Computed values

Q: What does PBE give for orthorhombic NdFeSnGe in Immm?
A: The length of lattice vector a is 4.465 Å, the unit cell dimension b is 9.239 Å and the unit cell dimension c is 16.55 Å.

Q: What does PBEsol give for AuIn3 in C2/m?
A: The length of lattice vector a is 6.164 Å, the unit cell dimension b is 3.559 Å, the unit cell dimension c is 8.796 Å, the density is 9.632 g/cm³, the mean nearest-neighbour (NN) spacing is 2.872 Å and the β (conventional cell) is 104.6 degrees.

Q: What does rVV10 give for monoclinic Ge4SSe3 in Pm?
A: The length of lattice vector a is 4.509 Å, the unit cell dimension b is 3.888 Å, the unit cell dimension c is 11.14 Å, the density is 4.759 g/cm³, the mean nearest-neighbour (NN) spacing is 2.568 Å and the β (conventional cell) is 90.42 degrees.

Task: estimate the PBEsol result for rhombohedral ZrTa6C7 in R-3m.
Answer: length of lattice vector a 3.160 Å, unit cell dimension c 54.22 Å, density 13.40 g/cm³, mean nearest-neighbour (NN) spacing 2.227 Å, shortest center-to-vertex distance in the Ta coordination polyhedron 2.214 Å and largest Ta–ligand distance in the first coordination shell 2.229 Å

Task: estimate the PBEsol result for trigonal Ba2TiNbSe6 in P-3m1.
Answer: length of lattice vector a 7.018 Å, unit cell dimension c 5.871 Å, density 5.897 g/cm³ and mean nearest-neighbour (NN) spacing 2.750 Å

Task: estimate the PBEsol result for monoclinic CoNiSi4 in C2/m (-0.75% biaxial strain in the (001) plane).
Answer: length of lattice vector a 12.41 Å, unit cell dimension b 3.740 Å, unit cell dimension c 6.580 Å, density 5.072 g/cm³, mean nearest-neighbour (NN) spacing 2.288 Å and shortest center-to-vertex distance in the Si coordination polyhedron 2.277 Å

Q: What does PBE give for hexagonal In2GaAlO6 in P-6m2 (-4.5% biaxial strain in the (0001) plane)?
A: The length of lattice vector a is 3.179 Å, the unit cell dimension c is 12.59 Å, the density is 6.364 g/cm³, the mean nearest-neighbour (NN) spacing is 1.962 Å, the shortest center-to-vertex distance in the O coordination polyhedron is 1.835 Å and the largest O–ligand distance in the first coordination shell is 2.174 Å.

Q: What does PBEsol give for Cr2MnSb3 in P-3m1?
A: The length of lattice vector a is 3.965 Å, the unit cell dimension c is 16.82 Å, the density is 7.602 g/cm³, the mean nearest-neighbour (NN) spacing is 2.680 Å, the shortest center-to-vertex distance in the Sb coordination polyhedron is 2.668 Å and the largest Sb–ligand distance in the first coordination shell is 2.700 Å.

Q: What does r2SCAN give for orthorhombic VWN2 in Pmm2 (-0.8% uniaxial strain along [001])?
A: The length of lattice vector a is 2.764 Å, the unit cell dimension b is 2.822 Å, the unit cell dimension c is 4.815 Å, the density is 11.62 g/cm³, the mean nearest-neighbour (NN) spacing is 2.114 Å and the shortest center-to-vertex distance in the V coordination polyhedron is 2.109 Å.

Q: What does r2SCAN give for tetragonal SrPbHf2O6 in P4/mmm?
A: The length of lattice vector a is 4.124 Å, the unit cell dimension c is 8.252 Å, the density is 8.848 g/cm³ and the mean nearest-neighbour (NN) spacing is 2.229 Å.

Task: estimate the PBE result for tetragonal MnFePd3Ni3 in P-4m2 (-0.5% uniaxial strain along [110]).
Answer: length of lattice vector a 3.723 Å, unit cell dimension c 7.567 Å, density 9.599 g/cm³, mean nearest-neighbour (NN) spacing 2.620 Å, shortest center-to-vertex distance in the Ni coordination polyhedron 2.615 Å and largest Ni–ligand distance in the first coordination shell 2.679 Å

Q: What does PBEsol give for ZnGeSn2N4 in I-4 (-2.4% biaxial strain in the (001) plane)?
A: The length of lattice vector a is 4.838 Å, the unit cell dimension c is 9.430 Å, the density is 6.491 g/cm³, the mean nearest-neighbour (NN) spacing is 1.987 Å, the shortest center-to-vertex distance in the Sn coordination polyhedron is 2.111 Å and the largest Sn–ligand distance in the first coordination shell is 2.276 Å.

Task: estimate the PBE result for SrNi2As2 in I4/mmm (-1.2% biaxial strain in the (001) plane).
Answer: length of lattice vector a 4.108 Å, unit cell dimension c 10.86 Å, density 6.431 g/cm³, mean nearest-neighbour (NN) spacing 2.553 Å, shortest center-to-vertex distance in the Ni coordination polyhedron 2.370 Å and largest Ni–ligand distance in the first coordination shell 2.370 Å
Experiment gives unstrained SrNi2As2 (ThCr2Si2-type tetragonal, I4/mmm) a = 4.137, c = 10.188 Å (single crystal, 124 K, single-crystal x-ray diffraction).

Task: estimate the PBE result for Mg2PtPd in Fm-3m.
Answer: length of lattice vector a 6.349 Å, density 9.086 g/cm³ and mean nearest-neighbour (NN) spacing 2.749 Å

Q: What does PBE give for MgZn2O3 in Imm2 (-2% uniaxial strain along [010])?
A: The length of lattice vector a is 3.268 Å, the unit cell dimension b is 9.603 Å, the unit cell dimension c is 4.674 Å, the density is 4.597 g/cm³, the mean nearest-neighbour (NN) spacing is 1.986 Å and the shortest center-to-vertex distance in the Mg coordination polyhedron is 1.978 Å.

Task: estimate the PBE result for Ru4SiGe in P-6m2.
Answer: length of lattice vector a 4.254 Å, unit cell dimension c 5.300 Å, density 10.09 g/cm³ and mean nearest-neighbour (NN) spacing 2.507 Å

Task: estimate the PBEsol result for tetragonal CrTaO4 in I4_1md (+0.8% biaxial strain in the (110) plane).
Answer: length of lattice vector a 6.570 Å, unit cell dimension c 6.017 Å, density 7.595 g/cm³, mean nearest-neighbour (NN) spacing 1.948 Å, shortest center-to-vertex distance in the Ta coordination polyhedron 1.930 Å and largest Ta–ligand distance in the first coordination shell 2.037 Å

Task: estimate the PBE result for ReO3-type WO3.
Answer: length of lattice vector a 3.834 Å, density 6.829 g/cm³, mean nearest-neighbour (NN) spacing 1.917 Å and shortest W–X distance (X any atom) 1.917 Å
Experiment gives it a = 3.772 Å (powder). Experiment gives WO3 (monoclinic, P21/c) a density of 7.2 g/cm³.

Task: estimate the r2SCAN result for NiAs-type NbS (+1% biaxial strain in the (0001) plane).
Answer: length of lattice vector a 3.328 Å, unit cell dimension c 6.575 Å, density 6.582 g/cm³, mean nearest-neighbour (NN) spacing 2.528 Å, shortest center-to-vertex distance in the Nb coordination polyhedron 2.528 Å and largest Nb–ligand distance in the first coordination shell 2.528 Å
Experiment gives unstrained NbS (NiAs type, P63/mmc) a = 3.32, c = 6.46 Å.

Task: estimate the PBEsol result for RuNbO4 in Cmmm (-1% biaxial strain in the (001) plane).
Answer: length of lattice vector a 6.432 Å, unit cell dimension b 6.533 Å, unit cell dimension c 3.119 Å, density 6.537 g/cm³, mean nearest-neighbour (NN) spacing 1.988 Å and shortest center-to-vertex distance in the Nb coordination polyhedron 1.984 Å

Task: estimate the PBEsol result for In2GaAlSe6 in R3 (+2.25% uniaxial strain along [0001]).
Answer: length of lattice vector a 6.617 Å, unit cell dimension c 18.46 Å, density 5.695 g/cm³, mean nearest-neighbour (NN) spacing 2.579 Å, shortest center-to-vertex distance in the Ga coordination polyhedron 2.564 Å and largest Ga–ligand distance in the first coordination shell 2.629 Å

Q: What does PBEsol give for tetragonal InTaO4 in P-4m2?
A: The length of lattice vector a is 3.510 Å, the unit cell dimension c is 5.432 Å, the density is 8.928 g/cm³ and the mean nearest-neighbour (NN) spacing is 2.026 Å.

Q: What does PBEsol give for monoclinic ZrTiCu2 in Cm (-0.5% uniaxial strain along [001])?
A: The length of lattice vector a is 8.804 Å, the unit cell dimension b is 6.346 Å, the unit cell dimension c is 7.272 Å, the density is 7.218 g/cm³, the mean nearest-neighbour (NN) spacing is 2.616 Å and the shortest center-to-vertex distance in the Ti coordination polyhedron is 2.561 Å.

Q: What does PBE give for tetragonal Co2NiSi6 in I4/mmm?
A: The length of lattice vector a is 3.797 Å, the unit cell dimension c is 16.13 Å, the density is 4.926 g/cm³, the mean nearest-neighbour (NN) spacing is 2.313 Å, the shortest center-to-vertex distance in the Ni coordination polyhedron is 2.345 Å and the largest Ni–ligand distance in the first coordination shell is 2.345 Å.

Task: estimate the PBE+D3(BJ) result for trigonal Hf2SSe3 in P3m1 (-1.5% biaxial strain in the (0001) plane).
Answer: length of lattice vector a 3.636 Å, unit cell dimension c 12.08 Å, density 7.512 g/cm³, mean nearest-neighbour (NN) spacing 2.615 Å, shortest center-to-vertex distance in the Hf coordination polyhedron 2.533 Å and largest Hf–ligand distance in the first coordination shell 2.667 Å

Q: What does PBE+D3(BJ) give for trigonal TaReS2Se2 in P3m1?
A: The length of lattice vector a is 3.324 Å, the unit cell dimension c is 11.96 Å, the density is 8.550 g/cm³ and the mean nearest-neighbour (NN) spacing is 2.467 Å.

Task: estimate the PBEsol result for trigonal BeCdNCl in P3m1 (at 5 GPa).
Answer: length of lattice vector a 3.507 Å, unit cell dimension c 5.925 Å, density 4.495 g/cm³, mean nearest-neighbour (NN) spacing 1.851 Å, shortest center-to-vertex distance in the Cd coordination polyhedron 2.127 Å and largest Cd–ligand distance in the first coordination shell 2.127 Å

Q: What does PBE give for NbWO4 in Cmmm?
A: The length of lattice vector a is 7.036 Å, the unit cell dimension b is 7.095 Å, the unit cell dimension c is 2.794 Å, the density is 8.111 g/cm³, the mean nearest-neighbour (NN) spacing is 2.006 Å and the shortest center-to-vertex distance in the Nb coordination polyhedron is 2.052 Å.

Q: What does PBE+U give for tetragonal Ba3Mn2O5F2 in I4/mmm?
A: The length of lattice vector a is 3.984 Å and the unit cell dimension c is 23.32 Å.

Task: estimate the PBE+U result for MgNi4O6 in Cmcm.
Answer: length of lattice vector a 2.915 Å, unit cell dimension b 9.745 Å and unit cell dimension c 14.71 Å

Task: estimate the LDA result for orthorhombic Ga4P3As in Pmm2.
Answer: length of lattice vector a 3.854 Å, unit cell dimension b 7.708 Å, unit cell dimension c 5.446 Å, density 4.586 g/cm³ and mean nearest-neighbour (NN) spacing 2.347 Å

Task: estimate the r2SCAN result for rhombohedral MgBe4Au3 in R3.
Answer: length of lattice vector a 6.427 Å, unit cell dimension c 8.762 Å, density 10.35 g/cm³ and mean nearest-neighbour (NN) spacing 2.418 Å